hexagonal MoSeTe (P-6m2, No. 187), +1.5% isotropic strain within the (0001) plane by r2SCAN -> calculated minimum direct energy gap 0.993 eV
monoclinic Y2ZrO5 (C2/c, No. 15) by PBEsol -> calculated minimum direct energy gap 4.396 eV
alpha-GeSe, [001] axis strained uniaxially by -1.5% by LDA (remark: doubtful: the gap is so narrow that the bands may be crossed or inverted) -> calculated minimum direct energy gap 0.432 eV [measured: unstrained GeSe (Pnma): smallest direct gap 1.15 eV (single crystal, room-temperature absorption)]
NaCl-type LiH by GW (G0W0@PBE) -> calculated minimum direct energy gap 4.845 eV